Simulation summary

AuNi₂Pt₃ [P4/mmm], pressure: 5 GPa
functional: SevenNet-0 (machine-learned potential)
remark: without LO-TO splitting
highest phonon wavenumber at q = 0 (without LO–TO splitting): 228 1/cm

SnZnS₂ [Pmc2₁]
functional: DFT (LDA)
density of states within about 0.4 eV of the Fermi energy: 0.034 states/eV per atom

RbClF₂ [R3̄m]
functional: rSCAN
computed E_g (direct): 4.032 eV

In₂BaTeSe₃ [C2], (100) plane strained biaxially by -2%
functional: DFT-PBEsol
volume per atom: 31.0 Å3/atom

Ni₇Ge [Fm3̄m], (001) plane strained biaxially by +1.2%
functional: optB88-vdW
density of states within about 0.2 eV of the Fermi energy: 1.331 states/eV per atom
spin polarisation in the vicinity of the Fermi level: -61.45 %
largest single-site spin moment (m_max): 0.509 μ_B

InMg₂SbN₄ [Pmn2₁]
functional: DFT-PBEsol
remark: doubtful
static dielectric constant: 10.3

AlYLi₂O₄ [I4̄2m]
functional: DFT-PBEsol
elastic tensor component C13: 77.31 GPa
elastic tensor component C33: 100.5 GPa
elastic tensor component C44: 56.30 GPa
ν (Hill average): 0.307
longitudinal wave speed c_L in a polycrystal: 6.768 km/s
aggregate shear-wave velocity V_S: 3.568 km/s

tetradymite-type Bi₂Te₂Se [R3̄m], +3% uniaxial strain parallel to [11̄00]
functional: DFT (LDA)
volume per atom: 31.5 Å3/atom

Ir₁₀ReMn [C2/m]
functional: MACE-MPA-0 (machine-learned potential)
formation energy per atom: -0.12 eV atom⁻¹

Rh₃Au [P6̄m2]
functional: DFT-PBEsol
bulk resistivity at room temperature: 19.3 micro-ohm cm

Pb₂Ge₃ [R3̄m], in the Sn₂Ge₃ lattice
functional: DFT (LDA)
density of states within about 0.2 eV of the Fermi energy: 0.210 states/eV per atom

In₃Nb₂HfTi₆ [Cmmm], (001) plane strained biaxially by +2.4%
functional: hybrid DFT (HSE06)
computed bandgap energy: 0.00 eV

Ga₂Ag₂Pt₃Pd [I4mm]
functional: SevenNet-l3i5 (machine-learned potential)
bulk modulus B_0: 160 GPa

W₂YLaN₆ [Amm2]
functional: DFT (LDA)
volume per atom: 13.9 Å3/atom

Ta2MoN3 [R32]
functional: DFT-PBEsol
volume per atom: 10.4 Å3/atom

Ni10SnSb [C2/m]
functional: hybrid DFT (HSE06)
density of states within about 0.4 eV of the Fermi energy: 0.719 states/eV per atom
enthalpy of mixing ΔH_mix from the Cmmm end members Ni₅Sb and Ni₅Sn: 79.76 meV per atom

RbGe [P6̄2m]
functional: GW (G0W0@PBEsol)
computed E_g (direct): 2.256 eV

MoZnSrBaO₆ [F4̄3m]
functional: EV93
computed E_g (direct): 2.536 eV

ZrBa₂GeO₆ [Fm3̄m], in the Ba₂ZrSnO₆ lattice
functional: hybrid DFT (HSE06)
computed bandgap energy: 4.60 eV

CoCu2In2 [P3m1], on the lattice of CoAu2In2
functional: optPBE-vdW
total magnetic moment per atom: 0.20 μB per atom

FeSi [Pm-3m], +3% biaxial strain in the (001) plane, other dimensions held
functional: MVS
remark: doubtful
density of states within about 0.2 eV of the Fermi energy: 0.447 states/eV per atom
average Fermi velocity: 1.618 10⁵ m/s

Al₂GaN₃ [Imm2], pressure: 20 GPa
functional: DFT-PBEsol
computed E_g (direct): 3.349 eV
measured: Al2GaN3 (alloy, P63mc): band gap 4.87 eV (film, optical transmittance and reflectance)

β-BeO
functional: HSE06+BSE
ground-state direct-exciton binding energy: 0.745 eV
RI at 589 nm (incl. excitons): 1.753
measured: BeO (hexagonal, P63mc): refractive index 1.72 (at 589 nm); BeO (wurtzite, P63mc): exciton binding energy 175 meV

VNa₃O₈ [I4̄2m]
functional: LDA+U
effective mass of electrons: 2.41 m_e

Al₃Ga₂InAs₆ [P3m1], (0001) plane strained biaxially by +3%
functional: DFT (r2SCAN)
computed bandgap energy: 0.68 eV

Mg3RhCu2 [P4/mmm]
functional: PET-OMAD-S (machine-learned potential)
elastic tensor component C44: 63.66 GPa
ν (Hill average): 0.289
longitudinal wave speed c_L in a polycrystal: 4.950 km/s
aggregate shear-wave velocity V_S: 2.698 km/s
Debye characteristic temperature from elastic data: 363.9 K

CaGeF₆ [R3̄]
functional: RPA@r²SCAN
formation energy per atom: -3.23 eV atom⁻¹

ordered Cd₁.₅Zn₀.₅Au [P4/mmm]
functional: DFT-PBEsol
lowest optical phonon frequency at Γ (imaginary shown as negative): 47.57 1/cm

Ti₃HfSi₂C₆ [P3m1]
functional: DFT-PBEsol
remark: without LO-TO splitting
highest phonon wavenumber at q = 0 (without LO–TO splitting): 790 1/cm

PbZnTe2 [P-4m2]
functional: DFT (r2SCAN)
volume per atom: 36.7 Å3/atom

Hf₂BiKO₆ [P4mm]
functional: DFT (r2SCAN)
remark: doubtful
hole conductivity effective mass (directional harmonic mean): 1.998 m_e

CdMgSSe [Pmm2], (010) plane strained biaxially by -0.8%
functional: DFT (r2SCAN)
lattice parameter along the a axis: 4.139 Å
unit-cell edge length b: 4.226 Å
length of lattice vector c: 5.821 Å
theoretical density: 4.040 g/cm^3
mean nearest-neighbor separation: 2.505 Å
shortest center-to-vertex distance in the Mg coordination polyhedron: 2.453 Å